DFT results

At the r2SCAN level, Ti4NbN5 (R-3m) shows a V/N of 9.7 A^3/atom.
At the PBEsol level, Sr3SiS (P3m1) (at 1 GPa) shows a V/N of 31.1 A^3/atom.
At the PET-OMat-S (machine-learned potential) level, HfZr3N4 (C2/m) (-2.4% uniaxial strain along [100]) shows a V/N of 11.9 A^3/atom.
At the PBEsol level, Sc3HfN4 (Pm-3m) shows a V/N of 11.2 A^3/atom.
According to PET-OMAD-S (machine-learned potential), zirconium disulphide (P21/c) (-1.6% biaxial strain in the (010) plane) has a V/N of 19.4 A^3/atom.
According to PBE, TiWO4 (Cmmm) (+2% biaxial strain in the (010) plane) has a V/N of 11.4 A^3/atom.
At the PBE level, BST 50/50 (P4/mmm) shows a V/N of 12.7 A^3/atom.
At the rev-vdW-DF2 level, Al3B5N8 (Pmm2) (at 2 GPa) shows a V/N of 10.2 A^3/atom.
At the PBE level, NiMo2TiSi4 (Pm) (-1% uniaxial strain along [100]) shows a V/N of 13.8 A^3/atom.
According to CHGNet 0.3.0 (machine-learned potential), rhombohedral elemental antimony (+1% biaxial strain in the (0001) plane) has a V/N of 30.4 A^3/atom. Experimentally, unstrained Sb (R-3m) has a volume of 29.99 Å³/atom (78 K, diffraction).
At the LDA level, dibarium nitride (R-3m) shows a V/N of 31.7 A^3/atom. In experiments on it, the volume is 35.03 Å³/atom (293 K, diffraction).
According to PBE+D3(BJ), Mo2W2Se7Te (Pm) has a V/N of 20.4 A^3/atom.
According to PBEsol, AlYSc2As4 (Pmmm) (at 5 GPa) has a V/N of 19.5 A^3/atom.
According to PBEsol, Ni2ZrSb (P63/mmc) has a V/N of 15.5 A^3/atom.
According to PBEsol, NbVN2 (P-6) (+1.5% biaxial strain in the (0001) plane) has a V/N of 9.8 A^3/atom.
At the LDA level, In2NP (P3m1) shows a V/N of 19.9 A^3/atom.
At the PBE level, Sn2GeTe3 (P-3m1) (+2.4% uniaxial strain along [1-100]) shows a V/N of 31.8 A^3/atom.
According to PET-OMat-S (machine-learned potential), β-Ni4Mo (+1.5% biaxial strain in the (001) plane) has a V/N of 11.8 A^3/atom. When unstrained Ni4Mo (I4/m) is measured, the volume is 11.66 Å³/atom (diffraction).
At the PBE+U level, ReGd2C2 (Pnma) shows a V/N of 17.3 A^3/atom.
At the PBE level, Al4PAsSb2 (P3m1) shows a V/N of 26.0 A^3/atom.
According to PBE, alpha-tungsten diphosphide (+2.4% uniaxial strain along [001]) has a V/N of 15.0 A^3/atom. When unstrained WP2 (C2/m) is measured, the volume is 14.60 Å³/atom (diffraction).
According to optB88-vdW, MoSTe (R3m) has a V/N of 22.0 A^3/atom.
At the PET-OMat-S (machine-learned potential) level, MnCdAsCl (R3m) (remark: not the ground state) shows a V/N of 27.7 A^3/atom.
According to PET-OMat-S (machine-learned potential), Pb7S4Se3 (R-3m) has a V/N of 28.3 A^3/atom.